Computed values

rhombohedral Ni1 Pd1 in R-3m, +0.75% (0001) biaxial strain by PBEsol -> calculated VBM–CBM gap 0.0 eV
tetragonal H8 K1 Li3 N4 in I-4 by LDA -> calculated VBM–CBM gap 2.1 eV
O4 Sn3 Zn1, nanosheet, strained +4.5% along both in-plane axes by PBE -> calculated VBM–CBM gap 2.3 eV
sillimanite (Al2SiO5) by PBEsol -> calculated VBM–CBM gap 5.1 eV; vs measured: band gap 9.1 eV (single crystal, XPS valence edge plus core-level electron energy loss onset)
AuCu3Sn4 in P2/m, at 4.5 GPa by PBE -> calculated VBM–CBM gap 0.0 eV
BiAlO3 in R3m, +1.5% biaxial strain in the (0001) plane by PBEsol -> calculated VBM–CBM gap 2.4 eV
tetragonal Al2 Lu1 O6 Sc1 in I-42m by PBE -> calculated VBM–CBM gap 3.1 eV
trigonal N3 Nb1 Ta1 V1 in P3m1, under uniaxial strain of +2% in the [1-100] direction by LDA -> calculated VBM–CBM gap 0.0 eV